Within AMSET without the carriers' screening of phonons (r²SCAN's bands fitted to HSE06's, with spin-orbit coupling), Cu4MgNb2Te8 (space group P-4m2) is found to have a hole mobility at 600 K (AMSET) of 20 cm2/V·s, a maximum p-type power factor at 600 K from AMSET of 13.2 μW/(cm K²), a S (AMSET, p = 10¹⁹ cm⁻³, T = 600 K) of 429 uV/K, a peak p-type ZT at 600 K with an assumed lattice thermal conductivity of 0.59, an AMSET-calculated p-type mobility at 600 K along the axis with the second-highest mobility of 24 cm2/V·s and an inverse hole lifetime due to polar phonons in the impurity-free crystal at 600 K of 75.0 per ps. the MnO6Sr2W (100) surface (space group P21/c) was studied in r2SCAN (remark: perhaps lowered by a distortion), where its γ_surf equals 1.0 J/m^2. Within r2SCAN, BiHfIr2ScTe (space group I-4) is found to have a formation enthalpy of -0.9 eV atom⁻¹. the c-boron nitride (110) surface was studied in r2SCAN, where its γ_surf equals 3.0 J/m^2. Within r2SCAN, ClCu3S3Zn (space group R3m) is found to have a cell volume per atom of 19 A^3/atom. The (110) surface of Ru4AlGe3 (space group P4/mmm) was studied in r2SCAN, where its γ_surf equals 1.7 J/m^2. Within r²SCAN's bands fitted to HSE06's (with spin-orbit coupling), CoLiSiTi (space group F-43m) (temperature: 900, bands: hse06, carriers: holes, doping: 19) is found to have a band gap used in the calculation (HSE06 with spin-orbit coupling) of 1.96 eV. Sc6Zr2C6NH (space group Fm-3m) was studied in PBEsol, where its bulk modulus B equals 178 GPa. Within r²SCAN+rVV10, KLaP2S6 (space group P21/c) is found to have a cell volume per atom of 24 A^3/atom. Measurements on it find a volume of 24.10 Å³/atom (169 K, diffraction). Within r²SCAN+U, HfO6V2 (space group C2/m) is found to have a shear modulus μ of 41 GPa and an elastic modulus (E) of 105 GPa. Zn2GaTaN4 (space group I-4) (carriers: electrons) was studied in PBEsol, with HSE06's band energies, where its mobility of electrons along the most favourable axis, calculated with full matrix elements equals 220 cm2/V·s, its in-plane (basal) mobility of electrons in a uniaxial crystal equals 220 cm2/V·s, its electron mobility along the c axis of a tetragonal, trigonal or hexagonal crystal equals 140 cm2/V·s, its μ(m*_DOS/m0)^(3/2) for electrons equals 92 cm2/V·s, its electron transport relaxation time τe equals 65 fs and its absolute value of the Seebeck coefficient S at n = 10¹⁸ cm⁻³ (n-type, same model) equals 380 uV/K. Within HSE06, In5S6ScSe3 (space group P63cm) (carriers: electrons) is found to have a minimum eigenvalue of the electron effective mass tensor at the HSE06 level of 0.33 m₀, a HSE06 electron effective mass along the heaviest direction of 2.01 m₀, an assured DOS mass md* for electrons from HSE06 of 1.47 m₀, an electron Fermi-surface complexity factor calculated with the HSE06 hybrid functional of 5.8, an assured HSE06 conduction-band complexity factor of 5.8 and a minimum vertical separation between the two lowest conduction bands near the CBM (HSE06) of 0.00 eV. NiO2Pb (space group C2/c) was studied in r²SCAN+U, where its maximum magnetic moment on an individual atom equals 1.62 μB, its spontaneous magnetization equals 0.00 T and its E(lowest non-FM order) − E(FM) equals -5 meV per magnetic atom. FeO2 (space group C2/m) was studied in r²SCAN+U, where its bulk modulus B equals 70 GPa. BaGe2Te5 (space group I-42d) was studied in G0W0 from r²SCAN (with r²SCAN's spin-orbit coupling added), where its calculated min. direct gap (G0W0, incl. SOC) equals 1.46 eV and its calculated G0W0+SOC direct–fundamental gap difference equals 0.04 eV. Within r²SCAN+rVV10, Al3B4O12Sc (space group R32) is found to have a formation enthalpy of -3.1 eV atom⁻¹. Within r2SCAN, the C4Hf3Lu (131) surface (space group Cmmm) is found to have a γ_surf of 2.4 J/m^2. OPb3Sr (space group P4/nmm) was studied in r2SCAN, where its calculated electronic band gap equals 0.0 eV. zinc orthotellurate (Zn3TeO6) (space group R-3) was studied in HSE06, where its calculated minimum direct energy gap equals 3.57 eV, its calculated band gap including spin-orbit coupling equals 3.39 eV, its volumetric mass density equals 6.18 g/cc and its ΔE vs. competing phases equals 32 meV per atom. AlLiO4Ti (space group P4322) was studied in r²SCANh, where its calculated electronic band gap equals 4.4 eV. Hf4Pt5S20Sn (space group C2/m) (gap: G0W0, wavelength: 1310, thickness: 500) was studied in r²SCAN+rVV10 with independent particles and G0W0's gap, where its variation of the optical absorption onset with polarisation equals 0.09 eV, its α at λ = 1310 nm equals 0.00 per μm, its theoretical maximum solar cell efficiency for a film 500 nm thick equals 14.6 % and its ion-clamped dielectric constant within the independent-particle approximation (IPA) equals 8.98. Within PBEsol, NaCaHgAlS4 (space group Pc) is found to have a net magnetic moment μ of 0.0 μ_B/atom. Mg2O3V (space group Fddd) was studied in r²SCAN+U, where its cell volume per atom equals 10 A^3/atom. Within r2SCAN, the (110) surface of HfZrAu4 (space group P4/mmm) is found to have a γ_surf of 1.2 J/m^2.